Sn3GeO4 (C2/m), at 4.5 GPa | rev-vdW-DF2 | cell length a 22.81 Å | lattice parameter b 4.473 Å | lattice constant c 4.972 Å | mass per unit volume 6.606 g/cc | average distance from each atom to its closest neighbor 2.071 Å | smallest first-neighbour distance of germanium 1.912 Å
h-BN (P63/mmc), -1.2% uniaxial strain along [11-20] | rev-vdW-DF2 | cell length a 2.509 Å | lattice constant c 6.579 Å | mass per unit volume 2.315 g/cc | average distance from each atom to its closest neighbor 1.440 Å | smallest first-neighbour distance of boron 1.440 Å | longest B–X distance (X = first-shell neighbor) 1.450 Å [lab value: unstrained BN (hexagonal (h-BN), P63/mmc): a = 2.504, c = 6.66 Å; unstrained BN (hexagonal, P63/mmc): density 2.26 g/cm³ (polycrystal, pyrolytic BN, zero porosity)]
MgSnV2O8 (Amm2) | DFT-PBEsol (remark: doubtful) | me* 1.37 m_0
La2MoSbS2 (P-4m2) | optB88-vdW | theoretical band gap 0.00 eV
Cd2SeSO8 (Amm2), +1.6% biaxial strain in the (001) plane, other dimensions held | DFT-PBE | hole eff. mass (directional harmonic avg.) 1.905 m_0 | strain energy Es 2.607 meV/atom | ⟨σ∥⟩ (tension positive) 2.034 GPa
Cu6SeTe5 (P3m1), at 1.5 GPa | revPBE+D3(BJ)+SOC | DOS within ~0.4 eV of EF 0.365 states/eV per atom
defect chalcopyrite HgGa2Se4 (I-4), +1.5% uniaxial strain along [001] | DFT-PBE | hole eff. mass (directional harmonic avg.) 0.235 m_0
WZ InP, +3% uniaxial strain along [0001] | revPBE (remark: without LO-TO splitting) | highest-frequency Γ mode without LO–TO splitting 293 cm⁻¹ [lab value: InP (F-43m): highest zone-centre phonon 304 cm⁻¹ (at room temperature, by Raman scattering, on a single crystal)]
CoCl2, two-dimensional (2D) nanosheet, +1% uniaxial strain in its plane, at right angles to a shortest lattice vector | PBE+U | maximum atom-resolved spin moment 2.681 Bohr magnetons | strain energy Es 0.266 meV/atom | uniaxial stress (tension positive) 0.360 N/m
Ni2CuZn3 (P4/mmm), -1% biaxial strain in the (110) plane | PET-OMat-S (machine-learned potential) | atomic volume 12.2 Å^3/atom
AlB3N4 (Imm2), at 1 GPa | GFN1-xTB (tight binding) (remark: doubtful: it relaxed to a cell whose proportions differ from the given one's by over 8%) | hole eff. mass (directional harmonic avg.) 1.346 m_0
3R-CuAlO2 | DFT-PBE | energy per atom referenced to the P3m1 structure -443.5 meV/atom
HfVO4 (P-421m), spins ferromagnetic | DFT-PBE | magnetic moment 0.17 μB per atom
Ta2VNb3C6 (C2/m) | DFT-r2SCAN | DOS within ~0.4 eV of EF 0.368 states/eV per atom
α-quartz SiO2, +1.5% biaxial strain in the (11-20) plane | PBE+D3(BJ) | theoretical band gap 5.75 eV [lab value: SiO2 (P3221): optical gap 8.5 eV (the onset of absorption, not the exciton's peak, at 80 K, by optical absorption, on a single crystal)]
Ru3Cu2NiAl6 (Cmmm), -3.6% uniaxial strain along [010] | DFT-r2SCAN | DOS within ~0.4 eV of EF 0.283 states/eV per atom | strain energy Es 16.59 meV/atom | axial stress under uniaxial loading (tensile positive) -11.36 GPa